At the WC level, HfV3P2 (I4mm, No. 107) shows a volume of 13.7 Å³/atom.
According to HSE06, Hg4ZnS4Se (R3m, No. 160) has a volume of 25.4 Å³/atom.
According to PET-OMat-S (machine-learned potential), VAu2 (I4/mmm, No. 139) (remark: not the ground state) has a volume of 16.8 Å³/atom. Measurements on VAu2 (Cmcm) find a volume of 15.93 Å³/atom (diffraction).
According to PBEsol, Ba2GeO4 (I4/mmm, No. 139) has a volume of 14.6 Å³/atom.
According to PET-OMAD-S (machine-learned potential), Cu2Al2SeS3 (C2, No. 5) (+2% uniaxial deformation along [010]) has a volume of 18.9 Å³/atom.
At the r2SCAN level, Hg2ZnSeTe2 (Imm2, No. 44) (external pressure of 4.5 GPa) shows a volume of 28.6 Å³/atom.
At the HSE06 level, CsCl-type LaIn (Pm-3m, No. 221) shows a volume of 30.9 Å³/atom.
According to TM, ZrAgIn2 (P4/mmm, No. 123) has a volume of 20.3 Å³/atom.
At the rVV10 level, GeO (I4/m, No. 87) shows a volume of 17.6 Å³/atom.
According to vdW-DF3-opt1, Zr2ZnN (Cmcm, No. 63) has a volume of 15.3 Å³/atom.
According to r2SCAN+rVV10, LiMg2Hf3Ir6 (Immm, No. 71) has a volume of 15.5 Å³/atom.
According to MACE-MPA-0 (machine-learned potential), CdHgSnSiBi4 (I-4, No. 82) has a volume of 37.5 Å³/atom.
According to r2SCAN+rVV10, skippenite (Bi2Se2Te) (R-3m, No. 166) has a volume of 30.8 Å³/atom. Measurements on it find a volume of 29.43 Å³/atom (diffraction).
According to r2SCAN, PbTe (P6_3/mmc, No. 194) (-0.8% uniaxial deformation along [11-20]) has a volume of 35.3 Å³/atom. Experimentally, unstrained PbTe (Fm-3m) has a volume of 33.73 Å³/atom (diffraction).
At the rigid-ion Morse (force field) level, BaZnO2 (Cmcm, No. 63) (external pressure of 8 GPa) shows a volume of 14.3 Å³/atom. Experimentally, BaZnO2 (P3121) at ambient pressure has a volume of 16.84 Å³/atom (diffraction).
At the PBEsol level, Nb7Au (P4/mmm, No. 123) (external pressure of 8 GPa) shows a volume of 16.8 Å³/atom.
At the PBEsol level, Nb2CuC (R-3m, No. 166) shows a volume of 13.6 Å³/atom.
According to WC, ZrPtO4 (I4_1md, No. 109) has a volume of 11.9 Å³/atom.
At the r2SCAN+D3(BJ) level, BaCaSe2O6 (R-3, No. 148) shows a volume of 16.5 Å³/atom.
According to r2SCAN+rVV10+SOC, Sc2HfN2 (R-3m, No. 166) has a volume of 14.1 Å³/atom.
At the r2SCAN level, Tl2MgSiS4 (I-42m, No. 121) shows a volume of 24.2 Å³/atom.
At the LDA level, Ta3B2S (P6_3/mmc, No. 194) shows a volume of 12.8 Å³/atom.
At the PBEsol level, Sr4Se2BrCl3 (Cm, No. 8) shows a volume of 30.2 Å³/atom.
According to BEEF-vdW, LiKMoO4 (I-4, No. 82) has a volume of 19.8 Å³/atom.